Simulation summary

Bi4O4TeS in Cmmm by OFR2 => volume 19 Å³ per atom
MgGaScSe2Te2 in C2, #5 by DFT (LDA) => volume 29 Å³ per atom
monoclinic Ca$_{4}$Sn$_{2}$SeS$_{7}$ in Pm, no. 6 by MACE-MPA-0 (machine-learned potential) => volume 24 Å³ per atom
monoclinic GaNbO$_{4}$ in C2/m, no. 12 by PET-MAD-S 1.6 (machine-learned potential) => volume 12 Å³ per atom; vs observed: GaNbO4 (C2): volume 12.59 Å³/atom (diffraction)